Simulation summary

pyrite-type NiS2 in Pa-3, Sn substituting for Ni, 1 in 8
functional: PBEsol
density of electronic states g(E) within roughly 0.4 eV on either side of the Fermi level: 0.673 states/eV per atom

ordered SnS1.5Se0.5 in P21/m, No. 11, free-standing 2D crystal, number of layers: 1
functional: rev-vdW-DF2
cleavage energy: 0.3 J/m^2

TiCrC2 in R-3m, (10-10) surface, 3.4 Å film
functional: PBE
remark: doubtful
work function Φ: 4.0 eV

baddeleyite-type TaNO
functional: LDA
V/N: 10 Å3/atom
observed: volume = 10.76 Å³/atom (diffraction)

InGa2Al2As5 in Cm, No. 8, (010) surface, 8.2-Å-thick slab
functional: PBE
ionisation energy: 5.1 eV

Bi2SO5 in Aem2, neutral O interstitial, 32-atom cell, from the pure elements
functional: PBE+D3(BJ)
E_form: 0.9 eV

CuPt-ordered GaP0.5As0.5, (11-20) surface, 8.0-Å-thick slab
functional: HSE06@PBE
calculated min. direct gap: 2.178 eV
observed: GaP0.5As0.5 (alloy, F-43m): smallest direct gap = 2.04 eV (polycrystal, 1e+17 carriers per cm³, 300 K, electroreflectance)

Fe2Co2PtNi in Amm2, No. 38, (010) surface, 7.3-Å-thick slab
functional: PBEsol
average nearest-neighbour interatomic distance: 2.454 angstrom
vertical distance between the film's topmost and bottommost nuclei: 5.576 angstrom
minimum nearest-neighbour distance: 2.404 angstrom

rock-salt ScP in Fm-3m, No. 225
functional: AM05
density of electronic states g(E) within roughly 0.2 eV on either side of the Fermi level: 0.132 states/eV per atom

NaMgBO3 in C2/c
functional: PBE0@PBE
calculated maximum gap around the Fermi energy: 6.485 eV
calculated energy gap between occupied and unoccupied states: 6.485 eV

ordered Mg0.5Zn0.5Se in P63mc, No. 186
functional: PBE
V/N: 25 Å3/atom

BaSnO3 in Imma, No. 74
functional: PBEsol
calculated band gap: 0.7 eV
observed: BaSnO3 (cubic): band gap = 2.95 eV (single crystal, indirect, undoped, optical absorption)